At the PBEsol+D3 level, SnZnO2 in P4mm (pressure: 2 GPa) shows a computed smallest direct gap of 1.474 eV.
According to GGA-PBE, Na2ZnO2 in P21/c has a formation energy of -1.4 eV/atom. Measurements on Na2ZnO2 (phase not stated) find a formation enthalpy of -188 kcal/mol (298 K).
At the PET-OMat-S+D3(BJ) (machine-learned potential) level, GaBNP in P-6m2 (-0.5% equibiaxial strain in (0001)) (remark: without LO-TO splitting) shows a highest zone-center phonon of 990 cm-1.
According to GGA-PBE, CuBiOTe in P4/nmm (-1% biaxial strain in the (001) plane) has a volume of 20 Å³/atom.
According to r²SCAN, MoSi2-type Au2Al has a formation energy of -0.3 eV/atom. When Au2Al (γ) is measured, the formation enthalpy is -0.3617 eV/atom.
At the HSE06@PBE level, orthorhombic tridymite (SiO2) in C2221 shows a computed smallest direct gap of 7.428 eV. Experimentally, SiO2 (P42/mnm) has an optical gap of 8.75 eV (single crystal, 290 K, optical absorption threshold).
According to MACE-MPA-0 (machine-learned potential), BaSrZrTiO6 in Pmm2 (+0.75% uniaxial strain along [001]) has an energy relative to the unstrained cell of 0.291 meV/atom and a uniaxial stress, positive in tension of 0.863 GPa.
At the HSEsol level, a freestanding sheet of BiScS3 shows a computed band gap of 2.8 eV.
According to PET-MAD-S 1.6 (machine-learned potential), PdAu2Sn2Sb in P-4m2 has a volume of 23 Å³/atom.
According to SevenNet-l3i5 (machine-learned potential), Ni4SnSi in P-6m2 has a shear modulus (Hill average) of 18.63 GPa, a Young's modulus (Hill average) of 54.01 GPa, an elastic constant C11 of 228.4 GPa, an elastic constant C12 of 219.1 GPa, an elastic constant C13 of 104.2 GPa and an elastic constant C33 of 296.6 GPa.
At the LAK level, ZrMn4Al8 in I4/mmm shows a density of states within about 0.4 eV of the Fermi level of 0.489 states/eV per atom.
According to GGA-PBEsol, AlBN2 in R3m (+1% equibiaxial strain in (0001)) has an energy relative to the unstrained cell of 2.787 meV/atom and a mean in-plane stress, positive in tension of 5.570 GPa.
According to GGA-PBE, Hf3CN2 in Immm has a volume of 12 Å³/atom.
At the DFT-LDA level, NbW3S4Se4 in P3m1 shows a density of states within about 0.4 eV of the Fermi level of 0.206 states/eV per atom.
According to PET-OMat-S (machine-learned potential), CoPt3GeSi3 in Pm has a volume of 15 Å³/atom.
At the GGA-PBE level, In3AlO6 in R3 (+2.4% biaxial strain in the (0001) plane, other dimensions held) shows a mean distance to the nearest neighbour of 2.053 Å, a shortest distance from O to its first shell of neighbours of 1.971 Å and a longest distance from O to its first shell of neighbours of 2.355 Å.
According to vdW-DF-cx, In3Li5O4 in C2/m has a volume of 15 Å³/atom.
At the GGA-PBEsol level, wurtzite SiC (+1% equibiaxial strain in (0001)) shows a lowest optical phonon at the zone centre (negative if imaginary) of 253.7 cm⁻¹ and a mean electronic relative permittivity of 7.197. When unstrained SiC (2H, P63mc) is measured, the electronic permittivity is 6.84 (along c).
At the PET-OMAD-S (machine-learned potential) level, Hf2ZrTiO8 in P-42m (-1.5% equibiaxial strain in (001)) shows an energy relative to the unstrained cell of 6.458 meV/atom and a mean in-plane stress, positive in tension of -6.799 GPa.
At the GGA-PBE level, TaNbO4 in Cmmm (at 8 GPa) shows a volume of 12 Å³/atom.
At the r2SCAN+rVV10 level, HfTa2Fe in P4/mmm shows a computed band gap of 0.0 eV.
At the HSE level, a freestanding sheet of Sn3S2Se4 (ε_biax = -0.8% in plane) (remark: doubtful) shows an electron affinity of 4.9 eV.
According to GGA-PBEsol, HgMnTe2 in Pmmm has a magnetic moment of 0.0 μB/atom.
At the GGA-PBEsol level, cubic CsGeBr3 in Pm-3m shows an electron effective mass of 0.08 m_e.
At the GGA-PBE level, rhombohedral BaTiO3 (+0.8% equibiaxial strain in (10-10)) shows a lowest optical phonon at the zone centre (negative if imaginary) of 152.9 cm⁻¹.
At the CHGNet 0.3.0 (machine-learned potential) level, Al12As9SbP2 in Pm (+2.4% biaxial strain in the (010) plane) shows a volume of 24 Å³/atom.
According to GGA-PBEsol, Al5P2As2Sb in Imm2 has a bulk modulus of 73 GPa.
According to GGA-PBEsol, K2AuAs in Cmcm (+1% biaxial strain in the (001) plane) (remark: without LO-TO splitting) has a highest zone-center phonon of 213 cm-1.
According to DFT-LDA, LiAlI4 in I41md has an electron effective mass of 0.39 m_e.
At the r²SCAN level, Pb2HfTiO6 in I4mm shows a lattice constant a of 5.672 Å, a lattice constant c of 8.317 Å, a density of 9.145 g/cm³, a mean distance to the nearest neighbour of 2.051 Å, a shortest distance from O to its first shell of neighbours of 1.821 Å and a longest distance from O to its first shell of neighbours of 2.207 Å.
At the r²SCAN level, Ga3P2As in P3m1 shows a computed band gap of 1.7 eV.
At the GGA-PBEsol level, a freestanding sheet of MnBiSbS4 shows a computed band gap of 0.5 eV.